Computed values

Task: estimate the PBE+U result for Li2Co2Ge2O7 [Ama2, #40].
Answer: magnetic moment 0.00 μB/atom

Q: What does DFT (PBE) give for ditantalum pentoxide [Pmmn, #59] ((100) biaxial strain, ε = -0.75%)?
A: The hole effective mass m_h* harmonically averaged over directions is 2.232 m0, the total energy per atom referenced to zero strain is 1.955 meV/atom and the half-trace of the in-plane stress tensor (compression negative) is -2.614 GPa.

Task: estimate the DFT (PBE) result for BaPbTi2O6 [Amm2, #38].
Answer: volumetric mass density 6.707 g/cm^3, average distance from each atom to its closest neighbor 2.025 Å, cell parameter a 7.893 Å, b lattice parameter 5.745 Å, c-axis length 5.856 Å and ⟨d_NN⟩ (Ti site, 6-fold coordination) 2.037 Å

Q: What does r2SCAN+D3(BJ) give for GaTaS2Se2 [Pm]?
A: The formation energy is -0.81 eV atom⁻¹.

Q: What does HSEsol give for bismuth iron oxide [R3c, #161] ((0001) biaxial strain, ε = -1%) (remark: not the ground state)?
A: The magnetic moment is 1.00 μB/atom.
In experiments on BiFeO3 (perovskite), the saturation moment per atom is 0.01 μB (in a saturating field, 5 K, weak ferromagnetism of canted antiferromagnet, epitaxial film, SQUID magnetometry).

Q: What does r2SCAN meta-GGA give for TaW2Mo2C5 [P3m1, #156] (+4.5% [1-100]/[0001] shear strain)?
A: The near-Fermi-level density of states (DOS, window half-width ≈ 0.2 eV) is 0.268 states/eV per atom.

Q: What does r2SCAN meta-GGA give for Cs3CuCrO4 [Amm2]?
A: The highest spin magnetic moment among all atomic sites is 2.820 μB.

Q: What does GW (G0W0@PBE) give for boron nitride [Fmm2, #42] ((010) biaxial strain, ε = +2.4%)?
A: The calculated bandgap is 4.73 eV.
In the lab, unstrained BN (h-BN, P63/mmc) shows a band gap of 6.1 eV.

Q: What does DFT (PBEsol) give for hexagonal niobium diboride ((0001) biaxial strain, ε = +2.4%) (remark: without LO-TO splitting)?
A: The highest Γ-point phonon frequency is 719 cm⁻¹.

Task: estimate the GW (G0W0@PBE) result for W3MoS2Se6 [Pm, #6].
Answer: calculated bandgap 1.15 eV

Q: What does PET-OMat-S (machine-learned potential) give for WZ gallium monoarsenide?
A: The Hill-averaged shear modulus G_H is 37.88 GPa, the E_VRH is 93.27 GPa, the C11 is 112.6 GPa, the C12 is 38.26 GPa, the C13 is 21.55 GPa and the C33 is 132.6 GPa.
Measurements on GaAs (F-43m) find a shear modulus of 47 GPa (polycrystal, 298 K). Measurements on GaAs (zincblende, F-43m) find a Young's modulus of 120 GPa.

Q: What does DFT (PBE) give for HfZrSn2O8 [P422] (remark: doubtful: it includes the strain energy of another functional's geometry)?
A: The formation energy is -2.39 eV atom⁻¹.

Task: estimate the SevenNet-0 (machine-learned potential) result for PbSrHf2O6 [P4mm, #99] (with the lattice vectors of PbSrTi2O6).
Answer: lowest optical phonon frequency at Γ (imaginary shown as negative) -73.14 cm⁻¹

Q: What does PBEsol+D3(BJ)+SOC give for a sheet of InSe?
A: The electron affinity (EA) is 3.73 eV.

Q: What does DFT (PBE) give for chalcopyrite silver aluminum ditelluride?
A: The cell volume per atom is 31.5 Å^3/atom.
In experiments on it, the volume is 29.31 Å³/atom (diffraction).

Q: What does DFT (PBE) give for NbC [P63/mmc]?
A: The incompressibility is 296 GPa.
In the lab, NbC (Fm-3m) shows a bulk modulus of 307 GPa (initial value from lattice parameter compression, shock-based marker pressure scale, high-pressure X-ray diffraction).

Task: estimate the MACE-MPA-0 (machine-learned potential) result for YPdSn [F-43m, #216].
Answer: aggregate compressional wave velocity V_P 3.591 km s⁻¹, transverse wave speed c_T in a polycrystalline solid 1.609 km s⁻¹ and θ_D from elastic constants 184.7 K

Q: What does r2SCAN+D3(BJ) give for gold?
A: The near-Fermi-level density of states (DOS, window half-width ≈ 0.2 eV) is 0.268 states/eV per atom, the mean Fermi speed is 14.30 10⁵ m/s, the Hill-averaged shear modulus G_H is 21.92 GPa, the E_VRH is 63.01 GPa, the C11 is 184.0 GPa and the C12 is 159.1 GPa.
As measured, it has a shear modulus of 27 GPa (polycrystal, pure, annealed), a Young's modulus of 81 GPa (hard), a C11 of 186 GPa (fcc) and a C12 of 163.1 GPa (single crystal, 300 K, adiabatic).

Task: estimate the DFT (PBEsol) result for ilmenite-type zinc metagermanate [R-3, #148].
Answer: incompressibility 185 GPa

Q: What does DFT (PBE) give for VCrSe2 [C2/m, #12] (+2.4% strain along the [010] axis, no transverse cell relaxation)?
A: The average distance from each atom to its closest neighbor is 2.583 Å, the minimum first-shell distance around Cr is 2.571 Å and the maximum first-shell bond length around chromium is 3.002 Å.

Q: What does DFT (PBE) give for Si6CSn5 [Cm, #8] (+2.4% uniaxial strain parallel to [100])?
A: The near-Fermi-level density of states (DOS, window half-width ≈ 0.4 eV) is 0.381 states/eV per atom, the total energy per atom referenced to zero strain is 0.690 meV/atom and the uniaxial tensile stress (negative in compression) is 0.408 GPa.

Q: What does DFT (PBE) give for TaPtSe4 [P2/m, #10]?
A: The near-Fermi-level density of states (DOS, window half-width ≈ 0.2 eV) is 0.550 states/eV per atom.

Task: estimate the PET-OMat-S (machine-learned potential) result for CoPd3Ge2 [Amm2].
Answer: formation energy -0.13 eV atom⁻¹

Task: estimate the PET-OMAD-S (machine-learned potential) result for rock-salt HfC [Fm-3m].
Answer: cell volume per atom 12.2 Å^3/atom

Q: What does DFT (PBE) give for Cd6SSe2Te3 [Cm, #8]?
A: The formation energy is -0.51 eV atom⁻¹.

Task: estimate the PBEsol+D3(BJ) result for gallium monophosphide.
Answer: calculated minimum direct band gap 1.868 eV
Experimentally, it has a smallest direct gap of 2.78 eV (zincblende, 300 K, at zone centre).

Task: estimate the r2SCAN+rVV10 result for WReS2Te2 [P3m1].
Answer: total DOS at the Fermi energy 0.602 states/eV per atom

Q: What does r2SCAN meta-GGA give for B1 zinc telluride (remark: without LO-TO splitting)?
A: The highest Γ-point phonon frequency is 55 cm⁻¹.
Experiment gives ZnTe (zinc blende, F-43m) a highest zone-centre phonon of 177 cm⁻¹ (single crystal, 300 K, off-resonance Raman).

Task: estimate the DFT (PBE) result for RuCo11 [Pmm2].
Answer: near-Fermi-level density of states (DOS, window half-width ≈ 0.4 eV) 1.095 states/eV per atom, DOS spin polarization near E_F -37.10 % and highest spin magnetic moment among all atomic sites 1.722 μB

Task: estimate the MACE-MPA-0 (machine-learned potential) result for In3PAs2 [Pmm2, #25].
Answer: Hill-averaged shear modulus G_H 23.24 GPa, E_VRH 61.53 GPa, Hill-averaged Poisson ratio 0.324, Vickers hardness predicted by an empirical model 3.508 GPa, aggregate compressional wave velocity V_P 4.190 km s⁻¹ and transverse wave speed c_T in a polycrystalline solid 2.138 km s⁻¹

Task: estimate the DFT (PBEsol) result for FeMn2CSn [P4/mmm].
Answer: near-Fermi-level density of states (DOS, window half-width ≈ 0.2 eV) 0.955 states/eV per atom, DOS spin polarization near E_F -19.23 % and highest spin magnetic moment among all atomic sites 1.258 μB

Task: estimate the DFT-LDA result for TiSn2PtS8 [P2/m, #10] (-2.25% uniaxial strain parallel to [100]).
Answer: near-Fermi-level density of states (DOS, window half-width ≈ 0.4 eV) 0.183 states/eV per atom